At the HSE06 hybrid DFT level, LuS2 (P21/c) shows a computed band-gap energy of 1.23 eV.

According to HSE06 hybrid DFT, Cs2Hg3I8 (Cm) has a computed band-gap energy of 2.61 eV.

At the DD-r²SCANH with spin-orbit coupling level, BrISc2Se2 (Pmm2) shows a computed band-gap energy of 2.52 eV.

According to HSE06 hybrid DFT, HgK4P2 (R-3m) has a computed band-gap energy of 1.69 eV.

According to GGA-PBE, LiORb (Pnma) has a computed band-gap energy of 2.26 eV.

According to r²SCAN+rVV10, AgRhS2 (R-3m) has a computed band-gap energy of 0.90 eV.

At the HSE06 hybrid DFT level, sodium phosphide (Na3P) (Fm-3m) shows a computed band-gap energy of 1.42 eV.

According to r2SCAN meta-GGA, Fe3Mo2Nb2 (P6/mmm) has a computed band-gap energy of 0.00 eV.

Experiment gives RuSi (P213) a band gap of 0.26 eV (electrical transport). According to r²SCAN+rVV10, FeSi-type RuSi (P213) has a computed band-gap energy of 0.30 eV.

At the r2SCAN meta-GGA level, AgAu2CsS2 (C2/m) shows a computed band-gap energy of 1.92 eV.

At the r2SCAN meta-GGA level, FeH6K2Mg (P-3m1) (NM calculation) shows a computed band-gap energy of 1.88 eV.

At the GW (G₀W₀@r²SCAN) level, CsMgH3 (R-3m) shows a computed band-gap energy of 5.14 eV.

According to HSE06 hybrid DFT, Cl6RbV (F-43m) has a computed band-gap energy of 1.92 eV.

Experimentally, Mn2O3 (ζ, perovskite, P-1) has a band gap of 0.45 eV (direct). At the r2SCAN meta-GGA level, Mn2O3 (Immm) shows a computed band-gap energy of 0.00 eV.

At the r2SCAN meta-GGA level, BaF5Ti (P2_12_12_1) shows a computed band-gap energy of 1.06 eV.

At the r²SCAN+rVV10 level, LuTh2Te7 (P21/m) shows a computed band-gap energy of 0.00 eV.

According to GW (G₀W₀@r²SCAN), Li3PS4 (Pmn21) (start: r²SCAN) has a computed band-gap energy of 4.92 eV.

At the DD-r²SCANH with spin-orbit coupling level, Rb2ScCl5 (P4/mmm) shows a computed band-gap energy of 7.07 eV.

According to r²SCANh, BiTh2ON (Cmme) has a computed band-gap energy of 1.10 eV.

At the GGA-PBE level, F4SrZn (I4_1/a) shows a computed band-gap energy of 5.09 eV.

When NaNO2 (Imm2) is measured, the optical gap is 3.14 eV (single crystal, 298 K, approximate, optical absorption edge). According to HSE06 hybrid DFT, NaNO2 (Imm2) has a computed band-gap energy of 4.36 eV.

In experiments on ZrSiO4 (I41/amd), the band gap is 6.5 eV (body-centred tetragonal, approximate experimental value). At the PBE0 level, zircon-type ZrSiO4 shows a computed band-gap energy of 7.27 eV.

In experiments on CaCl2 (Pnnm), the band gap is 10.5 eV (single crystal, XPS and quantum yield). At the DD-r²SCANH level, calcium chloride (CaCl2) (Pbca) shows a computed band-gap energy of 8.94 eV.

According to HSE06 hybrid DFT, antimony oxysulfide (Sb2OS2) (Pmmn) has a computed band-gap energy of 1.15 eV.

According to r2SCAN meta-GGA, calcium carbonate (CaCO3) (Cmcm) has a computed band-gap energy of 5.37 eV.

At the GGA-PBE level, barium gadolinium fluoride (BaGdF5) (C2/c) shows a computed band-gap energy of 4.54 eV.

According to r²SCAN+U, CoFeCl4 (Imma) has a computed band-gap energy of 2.30 eV.

According to GGA-PBE, Al3RuSm2 (R-3m) (remark: 4f levels left out) has a computed band-gap energy of 0.00 eV.

According to r²SCANh, AuAsO4 (C2/c) has a computed band-gap energy of 3.37 eV.

At the r²SCAN+rVV10 level, Na5Li4Bi5S12 (P3m1) shows a computed band-gap energy of 0.00 eV.

At the TASK level, LiO6Si2Y (C2/c) shows a computed band-gap energy of 7.37 eV.

Experimentally, O5S2Sm2Ti2 (I4/mmm) has a band gap of 2.13 eV. According to HSE06 hybrid DFT, O5S2Sm2Ti2 (I4/mmm) (remark: 4f levels left out) has a computed band-gap energy of 1.92 eV.